Cd3Hg3Se2Te4 (Cm) by PET-MAD-S 1.6 (machine-learned potential) => enthalpy of formation -0.43 eV per atom
B12AsP (R3m) by GGA-PBEsol (remark: doubtful) => directional harmonic mean hole mass ⟨1/m_h*⟩⁻¹ 0.731 m_0
delafossite AgInO2 (R-3m) by HSEsol => calculated electronic band gap 1.64 eV; vs measured: band gap 2.0 eV
Sc6NiRu2Ir3 (C2/m), +3% uniaxial strain along [010] by HSE06 => near-Fermi-level density of states (DOS, window half-width ≈ 0.4 eV) 0.282 states/eV per atom, E_strained − E_unstrained 10.51 meV/atom, uniaxial stress σ (positive in tension) 6.788 GPa
TiRh2Al3 (P4/mmm), +1.5% biaxial strain in (001), no Poisson relaxation by HISS => near-Fermi-level density of states (DOS, window half-width ≈ 0.2 eV) 0.264 states/eV per atom, E_strained − E_unstrained 8.220 meV/atom, mean in-plane stress σ_∥ (positive = tensile) 5.954 GPa
ordered SbTeSe0.5S0.5 (P-1) by r²SCAN (remark: doubtful: this method may have relaxed the cell to another structure than the given one) => enthalpy of formation -0.16 eV per atom
H4SnN2F2 (C2/m) by RS-DDH => calculated lowest direct band-gap energy E_dir 6.490 eV
ordered Zr0.75Ti0.25O2 (P-43m) by r2SCAN+D3(BJ)-ATM => total (electronic + ionic) dielectric constant 29.1
zinc-blende ZnS by LDA (VWN) => calculated electronic band gap 1.90 eV; vs measured: band gap 3.7 eV (sphalerite, 0 K)
FeIr2Rh (I-4m2) by LAK => near-Fermi-level density of states (DOS, window half-width ≈ 0.2 eV) 0.658 states/eV per atom, average electron speed at the Fermi level 4.029 10⁵ m/s, spin polarization ratio near the Fermi energy 1.66 %, largest local spin magnetic moment μ_spin 3.346 μB
HfSn3S6Te2 (P3m1) by r2SCAN+D3(BJ)+SOC => V/N 24.9 Å³ per atom
MgBi2O6 (P42/mnm), +1% biaxial strain in the (001) plane by PET-OMat-S (machine-learned potential) (remark: without LO-TO splitting) => highest-frequency Γ mode without LO–TO splitting 608 cm⁻¹
beta-krypton difluoride, under 2 GPa by r2SCAN+rVV10 => lowest Γ-point phonon frequency excluding acoustic modes (imaginary reported as negative) 35.98 cm⁻¹
Ba4CaTe5 (I4/mmm) by PET-OMat-S (machine-learned potential) (remark: without LO-TO splitting) => highest-frequency Γ mode without LO–TO splitting 158 cm⁻¹
CoIn2Cu (P4/mmm) by SCAN (remark: not the ground state; doubtful: it includes the strain energy of another functional's geometry) => enthalpy of formation 0.12 eV per atom
Ba4HfSnO8 (Cmmm) by GGA-PBEsol => longitudinal sound velocity v_l (polycrystalline) 5.250 km s⁻¹, transverse sound velocity v_t of the polycrystalline aggregate 2.886 km s⁻¹, Debye temperature (elastic) 377.2 K
MgCaNi2P2 (P-3m1) by HSE06 => lowest Γ-point phonon frequency excluding acoustic modes (imaginary reported as negative) 136.7 cm⁻¹
Cd5HgSe4Te2 (P3m1), +1.5% [11-20] uniaxial strain by Stillinger-Weber (force field) (remark: without LO-TO splitting) => highest-frequency Γ mode without LO–TO splitting 249 cm⁻¹
orthorhombic palladium monogermanide by rev-vdW-DF2 (remark: doubtful: it includes the strain energy of another functional's geometry) => enthalpy of formation -0.44 eV per atom
cadmium cyanamide (CdCN2) (R-3m), biaxially strained by +0.5% in the (0001) plane by PET-MAD-S 1.6 (machine-learned potential) => V/N 13.3 Å³ per atom; vs measured: unstrained CdCN2 (R-3m): volume 13.10 Å³/atom (diffraction)
TaTiW (Imma) by HSE06 (remark: doubtful: it includes the strain energy of another functional's geometry) => enthalpy of formation -0.01 eV per atom
Mn2PtPd (P4/mmm) by GGA-PBEsol (remark: not the ground state) => near-Fermi-level density of states (DOS, window half-width ≈ 0.2 eV) 0.497 states/eV per atom, average electron speed at the Fermi level 5.271 10⁵ m/s, spin polarization ratio near the Fermi energy -24.39 %, Hill-averaged shear modulus G_H 64.28 GPa, modulus of elasticity (Hill average) 170.8 GPa, single-crystal elastic constant C11 234.7 GPa
barium indate (Ba2In2O5) (P4/mmm) by GGA-PBEsol (remark: without LO-TO splitting) => highest-frequency Γ mode without LO–TO splitting 703 cm⁻¹
Na2LiWO3F3 (R3) by GGA-PBEsol => single-crystal elastic constant C44 24.84 GPa, frequency of the highest optical mode at Γ in the computed cell 921.4 cm⁻¹, Hill-averaged Poisson ratio 0.281, longitudinal sound velocity v_l (polycrystalline) 4.297 km s⁻¹, transverse sound velocity v_t of the polycrystalline aggregate 2.371 km s⁻¹, Debye temperature (elastic) 339.2 K
AuCrSe2 (R3m) by r²SCAN => enthalpy of formation -0.44 eV per atom
ordered Al2Se0.5S2.5 (Cm) by HSE06+D3(BJ) => enthalpy of formation -1.26 eV per atom
Ni2CuSn (I4/mmm), +1% biaxial strain in the (001) plane by GGA-PBEsol => near-Fermi-level density of states (DOS, window half-width ≈ 0.2 eV) 0.581 states/eV per atom, average electron speed at the Fermi level 5.118 10⁵ m/s, E_strained − E_unstrained 0.657 meV/atom, mean in-plane stress σ_∥ (positive = tensile) 0.593 GPa
Ba2SrBi2 (P-3m1) by RPA@r2SCAN => enthalpy of formation -1.06 eV per atom
Ba2GaNbO6 (Fm-3m), biaxially strained by -3% in the (111) plane by CHGNet 0.3.0 (machine-learned potential) => V/N 13.1 Å³ per atom
HfTiGe2C4 (P3m1) by GGA-PBEsol => single-crystal elastic constant C33 326.7 GPa, single-crystal elastic constant C44 18.44 GPa, Hill-averaged Poisson ratio 0.358
KRbCdSnCl6 (R3) by HISS+SOC (remark: doubtful: the cell and its end members may not have kept one structure) => Rb2CdSnCl6–K2CdSnCl6 mixing energy (R-3 endmembers as reference) 0.919 meV/atom
CoAuBi3 (P2_1/m), +2% biaxial strain in (001), no Poisson relaxation by r²SCAN => near-Fermi-level density of states (DOS, window half-width ≈ 0.2 eV) 0.591 states/eV per atom, E_strained − E_unstrained 7.572 meV/atom, mean in-plane stress σ_∥ (positive = tensile) 2.331 GPa